LiO (No. 187) by SCAN => mean atomic volume 8.1 Å^3/atom; vs observed: LiO (P63/mmc): volume 8.47 Å³/atom (diffraction)
1T-TaS2, +1.2% equibiaxial strain in (0001) by rVV10 => mean atomic volume 20.3 Å^3/atom; vs observed: unstrained TaS2 (Fmm2): volume 35.06 Å³/atom (diffraction)
VWCN (Amm2) by SevenNet-0 (machine-learned potential) (remark: without LO-TO splitting) => highest-frequency Γ mode without LO–TO splitting 647 1/cm
ordered Hf0.5Zr0.5MoGe (No. 107) by MACE-MPA-0 (machine-learned potential) => shear modulus (VRH average) 53.95 GPa, Hill-averaged Young's modulus 146.1 GPa, elastic constant C11 212.6 GPa, elastic constant C12 195.1 GPa, elastic constant C13 106.4 GPa, elastic constant C33 267.4 GPa